Calculated properties

Crystal, Symmetry, Case, Method, Remark, Result, experiment
YCd3, "Fm-3m, #225", at 2 GPa, PET-OMat-S (machine-learned potential), -, lowest optical phonon at the zone centre (negative if imaginary) 100.6 cm⁻¹, -
Zn5S3Te2, C2, +3% uniaxial strain along [010], DFT-PBEsol, -, volume 22.5 Å³ per atom, -
ordered Ge0.25Si0.75, "P3m1, #156", -, DFT (LDA), -, shear modulus (Hill average) 63.29 GPa; Young's modulus (Hill average) 154.3 GPa; elastic constant C11 186.6 GPa; elastic constant C12 51.03 GPa; elastic constant C13 33.43 GPa, -
SnPt2S6, "P-31m, #162", -, HSE06@PBE, -, calculated smallest direct gap 1.605 eV, -
diamond-cubic Ge, -, -, PET-MAD-S 1.6 (machine-learned potential), -, shear modulus (Hill average) 35.91 GPa; Young's modulus (Hill average) 89.76 GPa; elastic constant C11 95.20 GPa; elastic constant C12 42.15 GPa; elastic constant C44 43.98 GPa; Poisson's ratio (Hill average) 0.250, "shear modulus 54.5 GPa (isotropic aggregate from single-crystal data), Young's modulus 132 GPa, C11 128.9 GPa (single crystal, 298 K), C12 48 GPa (single crystal, 300 K), C44 67 GPa (diamond, single crystal), Poisson's ratio 0.278 (close to -s12/s11, cube-axis value)"
In2AlN3, "P6_3mc, #186", -, PBE0@PBE, -, calculated smallest direct gap 2.105 eV, -
RuNbO4, "Cmmm, #65", +1.5% shear strain between [001] and [010], AM05, -, density of states within about 0.2 eV of the Fermi level 0.632 states/eV per atom; spin polarisation near the Fermi level -39.58 %; largest spin moment on one atom 0.504 μB, -
Ag3AsSe3, R3c, +2.25% biaxial strain in the (0001) plane, DFT-PBEsol, doubtful: the gap is so narrow that the bands may be inverted, hole mass (harmonic mean over directions) 0.367 m_e, -
half-Heusler ScPdSb, -, -, DFT-HSE06, -, calculated band gap 0.51 eV, band gap 0.23 eV
GeF2, P212121, -, HSE06@PBE, -, calculated band gap 5.02 eV, -
YLu3Ni4Sb4, "P-43m, #215", at 12 GPa, MACE-MPA-0 (machine-learned potential), -, lowest optical phonon at the zone centre (negative if imaginary) 92.29 cm⁻¹, -
YGaN2, P3m1, +1.2% biaxial strain in the (0001) plane, DFT-PBEsol, doubtful, static dielectric constant 15.0, -